| compound | symmetry | system | theory | remark | result | measured |
|---|---|---|---|---|---|---|
| YIr2B2 | Fddd | - | SevenNet-0 (machine-learned potential) | - | cell volume per atom 14.8 Å^3/atom | volume = 14.40 Å³/atom (diffraction) |
| Zr-Fe-Ag compound Zr4FeAg | P4/mcc, No. 124 | (101) surface plane, film thickness 8.4 Å | AM05 | - | work function Φ 3.00 eV | - |
| Sn3Ge2Si7 | Cm | - | r2SCAN | - | average DOS within approximately ±0.4 eV of the Fermi level 0.090 states/eV per atom | - |
| Cd6S5Se | C222, No. 21 | neutral missing Cd atom (next to 4 S), 24-site supercell | r2SCAN | doubtful: the moment doesn't fit the electron count, so bands are partly filled on this k-mesh | total magnetization of the cell 1.698 μ_B; maximum local spin moment 0.279 μ_B | - |
| indium gallium antimonide In3GaSb4 | Cm, No. 8 | Sb-site Sn (site 6 of 8), substitution level 1/24 | HSE06 | - | substitutional energy 1.03 eV | - |
| MgPb2S2Se (11-20) surface | P-3m1, No. 164 | film thickness 8.1 Å | LDA | - | VBM depth below vacuum 5.13 eV | - |
| In3Ga3PAs5 | Pm, No. 6 | neutral In on the Ga site (site 2 of 3), 24-site supercell | TASK | - | calculated widest DOS gap near the Fermi level E_F 1.100 eV; calculated highest occupied to lowest unoccupied eigenvalue gap 1.100 eV | - |
| Sc-V-Ru compound Sc4VRu5 | P4/mmm, No. 123 | neutral missing Ru atom (site 1 of 3), 40-site supercell | PBEsol | - | average DOS within approximately ±0.4 eV of the Fermi level 0.655 states/eV per atom | - |
| strontium lead titanium oxide SrPbTi6O14 | Pm, No. 6 | - | MACE-MPA-0+D3(BJ) (machine-learned potential) | - | ΔH_f -3.10 eV atom⁻¹ | - |
| zinc tin oxide Zn6SnO8 | Fm-3m, No. 225 | - | r2SCAN | - | directionally averaged hole effective mass (harmonic mean) 0.835 m₀ | - |
| SbP | P-1, No. 2 | neutral interstitial P, 36-atom simulation cell, Sb-rich chemical potentials | SOGGA | doubtful: it includes the strain energy of another functional's geometry | defect formation energy 0.24 eV | - |
| Bi2Sb4STe8 | P1 | In substituting for Bi (next to 2 S and 4 Te), 1 in 4 | r²SCAN+D3(BJ) | - | calculated widest DOS gap near the Fermi level E_F 0.549 eV; calculated highest occupied to lowest unoccupied eigenvalue gap 0.549 eV | - |
| zirconium rhodium silicide ZrRh5Si | P4/mmm, No. 123 | neutral Ar at an interstitial site, 28-atom supercell, referenced to the pure elements | HSE06 | doubtful: it includes the strain energy of another functional's geometry | defect formation energy 7.02 eV | - |
| titanium iridium germanide Ti2IrGe2 | P4/mnc, No. 128 | (100) surface plane, film thickness 12.8 Å | HSE06 | - | work function Φ 3.94 eV | - |
| TiNb | I4/mmm | - | r2SCAN | - | cell volume per atom 17.5 Å^3/atom | - |
| alpha-Cu3V2O8 | P-1 | Br substituting for O (site 2 of 4), 1 in 16 | PBEsol | doubtful: the moment doesn't fit the electron count, so bands are partly filled on this k-mesh | average DOS within approximately ±0.4 eV of the Fermi level 0.293 states/eV per atom; spin polarisation of the electronic states near the Fermi level 4.14 %; total magnetization of the cell 1.206 μ_B; maximum local spin moment 0.461 μ_B | - |
| PdCu2Si | Fmmm | - | SOGGA | - | average DOS within approximately ±0.4 eV of the Fermi level 0.315 states/eV per atom | - |
| yttrium niobium boride YNb2B6 | P6/mmm, No. 191 | (10-10) surface plane, film thickness 9.4 Å | PBEsol | - | work function Φ 5.01 eV | - |
| AgGa2AsSe2 (100) surface | I-4m2, No. 119 | film thickness 8.0 Å | r2SCAN | - | mean distance to the closest neighbouring atom 2.430 Å; film thickness t from the outermost nuclear positions 6.803 Å; minimum atomic pair distance r_min 2.309 Å | - |
| calcium aluminum oxide Ca2Al2O5 | Ima2, No. 46 | O-site As (site 1 of 3), As doping level: 10% | TASK | - | total magnetization of the cell 1 μ_B; maximum local spin moment 0.359 μ_B | - |
| CsSbF4 | C2, No. 5 | - | SevenNet-0+D3(BJ) (machine-learned potential) | - | ΔH_f -2.57 eV atom⁻¹ | - |
| Sb2SeTe2 | P-1, No. 2 | neutral missing Sb atom (next to 2 Se and 4 Te), 30-site supercell | r²SCAN+D3(BJ) | - | calculated widest DOS gap near the Fermi level E_F 0.211 eV; calculated highest occupied to lowest unoccupied eigenvalue gap 0.000 eV | undoped Sb2SeTe2 (alloy, R-3m): band gap = 0.24 eV (300 K, infrared transmission) |
| vanadium tungsten silicide V2WSi6 | C222, No. 21 | neutral vanadium on the Si site (10-fold site), 36-site supercell | HSE06 | - | average DOS within approximately ±0.4 eV of the Fermi level 0.298 states/eV per atom | - |
| GaAl2P2As | I-4m2 | - | PET-OMat-S (machine-learned potential) | - | ΔH_f -0.50 eV atom⁻¹ | - |